Simulation summary

crystal; symmetry; system; observed; theory; remark; computed bandgap [eV]
Al2GaN3; P3m1, #156; -; Al2GaN3 (alloy, P63mc): band gap = 4.87 eV (film, optical transmittance and reflectance); GW (G₀W₀@PBE); -; 4.2
InB3N3Sb; Pmm2, #25; P = 4 GPa; -; PBE+D3(BJ); -; 0.0
ordered Si0.375Ge0.625; Pmm2, #25; +0.75% biaxial strain parallel to (100); -; LDA; doubtful: the gap is so narrow that the bands may be crossed or inverted; 0.1
NaAsSeTe; P3m1, #156; -; -; HSE06@PBE; -; 0.9
HgBaF2Cl2; R-3m, #166; -; -; PBEsol; -; 2.3
Al4P3Sb; Amm2; -; -; B3LYP; -; 1.7
Nb2O5; Pbam, #55; -; Nb2O5 (phase not stated): band gap = 3.4 eV (approximate); HSE06@PBE; -; 4.5
ZrAl2BaO6; R32, #155; P = 8 GPa; -; RPBE; -; 3.1
cubic SrZrO3; Pm-3m; -; -; WC; -; 3.3
HgZnTe2; R3m; +3% biaxial strain in the (0001) plane; -; rSCAN; -; 0.4
In4B4As3Sb5; Pmm2, #25; -; -; PBE+D3; -; 0.0
Mg2GeSiN4; Pc, #7; [100] axis strained uniaxially by -2%; -; HSE06@PBE; -; 5.0
NiFeMn; Imm2, #44; -1.2% biaxial strain parallel to (001); -; PBEsol; doubtful; 0.0
Cd5PbS2Se4; Cm, #8; [010] axis strained uniaxially by +1.5%; -; GLLB-SC; -; 1.5
trigonal Te; -; +1% biaxial strain parallel to (0001); unstrained Te (P3121): band gap = 0.34 eV (direct); HSE06; -; 0.7
GaP; R-3m, #166; +1% biaxial strain parallel to (11-20); unstrained GaP (phase not stated): band gap = 2.24 eV (indirect, fundamental absorption edge); PBEsol; -; 0.6
SnTiBa2O6; Fm-3m, #225; P = 4 GPa; -; rSCAN; -; 3.5
Ir3PdGe4; Pm, #6; using the PdNi3Ge4 cell parameters; -; LAK; -; 0.0
MoTi2N3; Immm, #71; P = 12 GPa; -; SCAN; -; 0.0
1T-TiS2; P-3m1; -1% biaxial strain in the (0001) plane; unstrained TiS2 (1T, P-3m1): band gap = 0.17 eV; rev-vdW-DF2; -; 0.0
AlGa5N6; P3m1, #156; -; -; HSE06@PBE; -; 3.5
B2 MgAg; Pm-3m; +3% biaxial strain in the (001) plane; unstrained MgAg (Pm-3m): band gap = 0 eV (metallic, no gap); TPSS; -; 0.0
SnHf3O8; P4/mmm, #123; -; -; HSE06@PBE; -; 3.1
CrGeO3; R-3, #148; -; -; HSE06; -; 1.7
CrO3; Ama2, #40; -; optical gap = 2.0 eV; GW (G₀W₀@PBEsol); -; 4.0
Ni4B3; Pnma, #62; -2% biaxial strain parallel to (001); -; PBEsol; -; 0.0
W2ZnMgO8; P2, #3; [001] axis strained uniaxially by +1.2%; -; HSE06@PBE; -; 5.0
Hf2NbTi3C6; C2/m; -1.2% biaxial strain in the (001) plane; -; PBEsol; -; 0.0
Al5Ag2Ni; Pmm2, #25; -1.2% biaxial strain parallel to (001); -; PBEsol; -; 0.0
AlInAsSb; P3m1, #156; [11-20] axis strained uniaxially by -3%; -; r2SCAN; -; 0.0
Al3As2Sb; P3m1, #156; -; -; PBE; -; 0.7
AlCuTe2; R-3m, #166; -; AlCuTe2 (I-42d): band gap = 2.18 eV (single crystal, 80 K, absorption edge from transmission and reflection); PBE; -; 0.0